Within r2SCAN, Cd2GeSiP4 (space group I-4, tetragonal) (at 3 GPa) is found to have an atomic volume of 21.1 A^3/atom.

Within r2SCAN, zirconium monogermanide (space group Cmcm, orthorhombic) (remark: without LO-TO splitting) is found to have a highest Γ-point phonon frequency of 250 1/cm.

Within r2SCAN+SOC, Nb2TaN3 (space group P4/mmm, tetragonal) is found to have a density of states within about 0.4 eV of the Fermi energy of 0.647 states/eV per atom.

AuAgK6O2 (space group P-6m2, hexagonal) was studied in PBEsol (remark: doubtful), where its ε_∞ (isotropic average) equals 5.095 and its zero-frequency electronic refractive index (directional average) equals 2.257.

Within PBEsol, MoCrTa4Ti4 (space group P-1, triclinic) (-3.6% biaxial strain in the (001) plane) is found to have an atomic volume of 15.6 A^3/atom.

In3AgSb2Te2 (space group P-4m2, tetragonal) (+1% biaxial strain in the (001) plane) was studied in PBEsol (remark: without LO-TO splitting), where its highest Γ-point phonon frequency equals 175 1/cm.

Within PBEsol, Ga2InAlO4F4 (space group Amm2, orthorhombic) is found to have an incompressibility of 122 GPa.

MgZnO2 (space group Pmmn) (+1% biaxial strain in the (100) plane) was studied in r2SCAN, where its longest Mg bond length in the first coordination shell equals 2.137 Å and its strain component in the direction normal to (100) equals -0.625 %.

GaNiLa (space group P-6m2, hexagonal) was studied in MACE-MPA-0 (machine-learned potential), where its lowest zone-center optical phonon frequency (negative if imaginary) equals 100.8 1/cm.

Within TASK, LaCaNaH6 (space group P3, trigonal) (remark: doubtful) is found to have a CBM effective mass of 1.29 m_e.

Within PBEsol, Sn2CuIn (space group P4/mmm) (remark: without LO-TO splitting) is found to have a highest Γ-point phonon frequency of 135 1/cm.

Within HSE06, NiCo2RuSi8 (space group P4/mmm, tetragonal) (+1% biaxial strain in the (001) plane) is found to have a calculated E_gap of 0.00 eV.

SrLiSb (space group P-6m2, hexagonal) was studied in rSCAN, where its atomic volume equals 28.9 A^3/atom. Measurements on SrLiSb (Pnma) find a volume of 27.29 Å³/atom (diffraction).

Within MACE-MPA-0 (machine-learned potential), TaPd3 (space group Pmmn) is found to have an incompressibility of 200 GPa.

Sn2ScLa2 (space group Immm, orthorhombic) was studied in r2SCAN+SOC, where its density of states within about 0.2 eV of the Fermi energy equals 0.881 states/eV per atom.

AuRb2Br (space group R-3m, rhombohedral) was studied in SG4, where its atomic volume equals 41.9 A^3/atom.

Co2Ga3 (space group P-3m1) was studied in PBEsol, where its stiffness matrix element C33 equals 331.5 GPa, its stiffness matrix element C44 equals 66.26 GPa, its Hill-averaged Poisson ratio equals 0.293, its longitudinal sound velocity v_l (polycrystalline) equals 5.606 km/s, its transverse sound velocity v_t of the polycrystalline aggregate equals 3.034 km/s and its Debye temperature from elastic constants equals 425.8 K.

SnSi3 (space group P-4m2, tetragonal) was studied in PBE0, where its calculated direct gap E_g,dir equals 1.739 eV.

ZnTi2Mg (space group P4mm, tetragonal) was studied in PBEsol, where its lowest zone-center optical phonon frequency (negative if imaginary) equals 138.9 1/cm, its phonon-limited basal-plane resistivity at 300 K equals 77.36 μΩ cm, its e-ph resistivity at 300 K (I ∥ c) equals 94.08 μΩ cm and its electron-phonon coupling constant λ equals 0.933.

Within WC, AlGa3Sb2PN (space group Pm, monoclinic) is found to have a density of states within about 0.4 eV of the Fermi energy of 0.128 states/eV per atom and an energy relative to the composition-weighted average of Ga3AlSb3N and Ga3AlP3N in their Pmm2 forms of 7.178 meV atom⁻¹.

Within PET-MAD-S 1.6 (machine-learned potential), CaK2H3F (space group Immm, orthorhombic) (+0.5% biaxial strain in the (001) plane) is found to have an atomic volume of 19.7 A^3/atom.

Zn2SSe (space group P-4m2, tetragonal) was studied in r2SCAN, where its a-axis lattice constant equals 3.911 Å, its unit-cell edge length c equals 11.04 Å, its volumetric mass density equals 4.756 g/cm3, its ⟨d_NN⟩ equals 2.383 Å, its d_min(S–first shell) equals 2.351 Å and its longest S bond length in the first coordination shell equals 2.352 Å.

Y3PdCd2 (space group P4/mmm) was studied in PBEsol, where its incompressibility equals 73 GPa.

AlGa2In2As5 (space group I-4m2, tetragonal) (-1.6% biaxial strain in the (001) plane) was studied in r2SCANh+SOC, where its calculated E_gap equals 1.21 eV.

Within r2SCAN, AgGaTe2 (space group I-42d) (-1.5% biaxial strain in the (110) plane) is found to have a strain energy per atom of 3.377 meV atom⁻¹ and an average in-plane normal stress (+ tensile, − compressive) of -1.178 GPa.

Within r2SCAN, MgSiAsP (space group I212121, orthorhombic) (remark: without LO-TO splitting) is found to have a highest Γ-point phonon frequency of 464 1/cm.

AlO (space group Imm2) (on the lattice of GaO) was studied in DD-r2SCANH, where its calculated E_gap equals 4.16 eV.

Within revTPSS, ZrHfCN (space group P-6m2, hexagonal) (remark: doubtful: it includes the strain energy of another functional's geometry) is found to have an E_form of -1.35 eV per atom.

AlCdInSc (space group Pmmm, orthorhombic) was studied in PBEsol, where its density of states within about 0.2 eV of the Fermi energy equals 0.346 states/eV per atom, its VRH shear modulus G equals 49.82 GPa, its Young's modulus (Voigt–Reuss–Hill average) equals 123.3 GPa, its Hill-averaged Poisson ratio equals 0.238, its longitudinal sound velocity v_l (polycrystalline) equals 4.797 km/s and its transverse sound velocity v_t of the polycrystalline aggregate equals 2.812 km/s.

Within WC, NbLaCa2O6 (space group C2/m, monoclinic) is found to have a calculated E_gap of 3.00 eV.

Sn5SeTe4 (space group R-3m, rhombohedral) was studied in optB86b-vdW, where its calculated E_gap equals 0.00 eV.

Zr2PdN (space group R3m) (on the lattice of Ti2PdN) was studied in PBEsol, where its density of states within about 0.2 eV of the Fermi energy equals 0.412 states/eV per atom, its mean Fermi speed equals 4.279 10⁵ m/s, its direction-averaged Drude plasma frequency equals 4.231 eV, its Drude ħω_p (ab-plane component) equals 4.895 eV, its free-carrier plasma energy in the c direction equals 2.402 eV and its ⟨ρλ⟩ (orientational average) equals 14.72 10⁻¹⁶ Ω m².